Calculated properties

Task: estimate the PBEsol result for a neutral oxygen self-interstitial (O$_\text{i}$) in ScTiO (space group P4/nmm, no. 129) (pure-element reservoirs, 24-atom supercell).
Answer: formation energy -5.59 eV

Task: estimate the PBEsol result for bismuth at the tin position (Bi$_\text{Sn}$) (site 3 of 3) in PbSnS$_{2}$ (space group P1, no. 1) (sublattice concentration 1/6).
Answer: lattice constant a 4.100 Å, lattice constant b 7.206 Å, lattice constant c 10.91 Å, mean distance from the doped site to its 6 nearest neighbours 2.851 Å and change in volume per atom 1.424 %

Q: What does HSE06 give for the (1 0 0) K$_{2}$LiScCl$_{6}$ surface (space group I4/m, no. 87) (13.8 Å thin film)?
A: The theoretical smallest direct gap is 4.944 eV.

Q: What does PBEsol give for Ge substituting for Ga in TiCoPdGa (space group I-4m2) (1 in 8)?
A: The density of states within about 0.4 eV of the Fermi level is 0.673 states/eV per atom.

Task: estimate the r2SCAN result for the (1 1 1) TiRh$_{3}$ surface (space group Pm$\bar{3}$m, no. 221) (11.0 Å thin film).
Answer: surface energy 2.33 J/m2

Q: What does r2SCAN give for GdAg$_{2}$ (space group I4/mmm, no. 139)?
A: The density of states within about 0.2 eV of the Fermi level is 0.417 states/eV per atom, the mean Fermi velocity is 5.550 10⁵ m/s, the spin polarisation near the Fermi level is 7.84 % and the largest spin moment on one atom is 7.159 μB.

Q: What does r2SCAN give for iron at the cobalt position (Fe$_\text{Co}$) (next to 2 B) in Co$_{21}$Ga$_{2}$B$_{6}$ (space group Fm$\bar{3}$m, no. 225) (sublattice concentration 1/21)?
A: The density of states within about 0.4 eV of the Fermi level is 0.892 states/eV per atom, the spin polarisation near the Fermi level is -59.29 %, the net spin moment of the cell is 26.24 μB and the largest spin moment on one atom is 2.694 μB.

Q: What does r2SCAN give for the (11-20) surface of TbAl2Ge2 (space group P-3m1) (4.2 Å film)?
A: The net magnetic moment is 1.19 μB/atom.

Q: What does HSE06 give for cobalt at the nickel position (Co$_\text{Ni}$) (9-fold site) in MgScNi (space group P31m, no. 157) (sublattice concentration 1/9)?
A: The substitution energy is 1.10 eV.

Task: estimate the LDA result for a neutral cobalt monovacancy (V$_\text{Co}$) in UCo$_{2}$Si$_{2}$ (space group Fmmm, no. 69) (pure-element reservoirs, 30-atom supercell) (remark: doubtful).
Answer: formation energy 1.39 eV

Q: What does r2SCAN give for Mo substituting for Ta in TaGe2 (space group P3212) (1 in 9)?
A: The density of states within about 0.4 eV of the Fermi level is 0.299 states/eV per atom.

Q: What does PBEsol give for BaMgAu2Ga (space group I-4m2)?
A: The volume is 23.3 Å³/atom.

Q: What does HSE06 give for oxygen at the nitrogen position (O$_\text{N}$) in YTaN$_{2}$ (space group R$\bar{3}$m, no. 166) (sublattice concentration 1/14)?
A: The density of states within about 0.4 eV of the Fermi level is 0.271 states/eV per atom.

Q: What does HSE06 give for the (1 0 0) Sr$_{4}$PbSe$_{5}$ surface (space group I4/m, no. 87) (9.8 Å thin film)?
A: The surface energy is 0.46 J/m2.

Q: What does PBEsol give for the (10-10) surface of Sc2S (space group P63/mmc) (14.8 Å film)?
A: The density of states within about 0.2 eV of the Fermi level is 1.373 states/eV per atom.

In the lab, TeO2 (P41212) shows an optical gap of 3.69 eV (from a Tauc plot for an indirect gap, at room temperature, by diffuse reflectance, on a powder).
Q: What does r2SCAN give for Ag substituting for Te in alpha-TeO2 (space group P41212) (1 in 16)?
A: The theoretical widest gap near the Fermi level is 1.830 eV and the theoretical gap between filled and empty levels is 0.205 eV.